First-principles data

DFT-LDA run on monoclinic NiRh₂Te₄ in Cm finished: theoretical E_g = 0.00 eV
RPBE+D3 run on tetragonal Hg₂SeS in P4̄m2 finished: theoretical E_g = 0.00 eV
vdW-DF2 run on tetragonal AgCuIn₄(100) slab in I422, 13.8 Å thick film finished: theoretical E_g = 0.00 eV
GGA-PBE run on 2H-GaSb(101̄0) slab, 11.4 Å thick film finished: theoretical E_g = 0.43 eV [experiment: GaSb (P63mc): band gap = 0.84 eV (nanostructure, monochromated valence EELS onset)]
GGA-PBE run on orthorhombic PdNiB(100) slab in Pmn2₁, 4.6 Å thick film finished: theoretical E_g = 0.00 eV
GW (G₀W₀@PBEsol) run on MgCdZn2O4 in Pm finished: theoretical E_g = 1.56 eV
GGA-PBE run on rhombohedral CdSnTe₂(112̄0) slab in R3̄m, 4.4 Å thick film finished: theoretical E_g = 0.84 eV
BLYP run on L12 VPt₃ finished: theoretical E_g = 0.00 eV
PBEsol+D3(BJ) run on Ga3As2Sb in Imm2, (010) surface, 12.3 Å film finished: theoretical E_g = 0.57 eV
GGA-PBE run on monoclinic MoP₄(001) slab in C2/c, 8.1 Å thick film finished: theoretical E_g = 0.00 eV
GGA-PBEsol run on PdSi, (100)-oriented film, slab thickness of about 11 Å finished: theoretical E_g = 0.00 eV
WC run on rhombohedral Zn₂AsBr(112̄0) slab in R3m, 10.1 Å thick film finished: theoretical E_g = 0.78 eV
DFT-LDA run on α-GeSe in Pnma, sheet, 1 layer finished: theoretical E_g = 1.11 eV [experiment: GeSe (Pnma): band gap = 1.26 eV (nanostructure, 4 layers, diffuse reflectance)]
WC run on trigonal MgHgSe₂(112̄0) slab in P3m1, 4.3 Å thick film finished: theoretical E_g = 2.36 eV
HSE06+D3(BJ)-ATM run on ReWS4, sheet finished: theoretical E_g = 0.00 eV
GGA-PBE run on zinc-blende GaAs in F4̄3m (remark: doubtful: the gap is so narrow that the bands may be crossed or inverted) finished: theoretical E_g = 0.14 eV [experiment: band gap = 1.42 eV (zincblende, 300 K, spectroscopic ellipsometry)]